First-principles data

formula & space group & functional & volume [Å³ per atom] & experiment \\
\hline
Nb₃ErC₄ & P2/c & r²SCAN & 12.0 & - \\
ScAgTe₄ & P2₁/c & r²SCAN & 29.8 & - \\
Ag4CuI4Br & P21 & r2SCAN+rVV10 & 31.8 & - \\
ZnCu₂Li & Fm3̄m & GGA-PBEsol & 12.0 & - \\
Ge₄Se₃S & Pm & r2SCAN+rVV10 & 23.0 & - \\
SrTe₂O₆ & Ima2 & r²SCAN & 17.4 & - \\
LiGeBr₃ & P1 & r²SCAN & 29.6 & - \\
Rb2Te & P63/mmc & r2SCAN+rVV10 & 41.3 & - \\
Ag₃NaSe₂ & P3̄m1 & r²SCAN & 27.6 & - \\
Na₃NbSbO₁₄P₃ & Cc & r²SCAN & 12.6 & - \\
Ga₂OsLi₂ & R3̄m & r²SCAN & 14.2 & - \\
PbBe₄As₃ & P4/mmm & r²SCAN & 16.8 & - \\
TiHf₂S₆ & P3̄1m & r2SCAN+rVV10 & 21.4 & - \\
TaBiPbBaO₆ & R3 & r²SCAN & 15.7 & - \\
BiCl₃ & Cmcm & r2SCAN+D4 & 25.4 & BiCl3 (Pna21): volume = 27.58 Å³/atom (diffraction) \\
CdAcSb & P6₃/mmc & r²SCAN & 30.9 & - \\
TcPtB & R-3m & GGA-PBEsol & 11.8 & - \\
Sn₃Hf₇B₈ & P6̄m2 & r²SCAN & 13.8 & - \\
Sc5Al3O12 & Ia-3d & r²SCAN & 10.8 & - \\
InCaBr₃ & Cmcm & r2SCAN+rVV10 & 31.7 & - \\
ThLa₃ & P2₁/m & r2SCAN+rVV10 & 34.7 & - \\
rhombohedral MoB₂ & - & r²SCAN & 9.2 & MoB2 (P6/mmm): volume = 8.14 Å³/atom (diffraction) \\
Be₄CuAs₃ & Ibca & r²SCAN & 14.6 & - \\
HgCuBiSe₃ & Pc & r2SCAN+rVV10 & 25.0 & - \\